NiVF6 [R-3] by r²SCAN+rVV10 (remark: not the ground state) → net magnetic moment 0.38 μB per atom
CaFe4Ge4Sr [Cmmm] by r²SCAN+rVV10 → net magnetic moment 1.05 μB per atom
AuPrSn [P63mc] by DFT (PBEsol) → net magnetic moment 0.70 μB per atom
CuPdTi2 [P4/mmm], on the lattice of Sc2PdCu by r2SCAN meta-GGA → net magnetic moment 0.53 μB per atom
AlCo4Ti3 [Im-3m], on the lattice of Co4Ti3Fe by r2SCAN meta-GGA → net magnetic moment 0.36 μB per atom
AlCaDyIr2 [C2] by HSE12s → net magnetic moment 1.04 μB per atom
NaLi2MoF6 [R-3] by optB88-vdW → net magnetic moment 0.30 μB per atom
GdO4Sb [P2/c] by HSE06 hybrid DFT → net magnetic moment 1.17 μB per atom
copper metavanadate (CuV2O6) [P-1], +0.5% uniaxial strain along [001] by r2SCAN meta-GGA → net magnetic moment 0.11 μB per atom
BaCo2Cu [Cm] by r2SCAN meta-GGA → net magnetic moment 0.64 μB per atom
Pt3V [Pm-3m], -1.5% uniaxial strain along [001] by r2SCAN meta-GGA → net magnetic moment 0.34 μB per atom [measured: unstrained Pt3V (Pm-3m): saturation moment per atom = 0.025 μB (4.2 K, high-field magnetization to 150 kOe)]
MoNbSeTe3 [P3m1], +3% biaxial strain in the (0001) plane, other dimensions held by DFT-LDA → net magnetic moment 0.00 μB per atom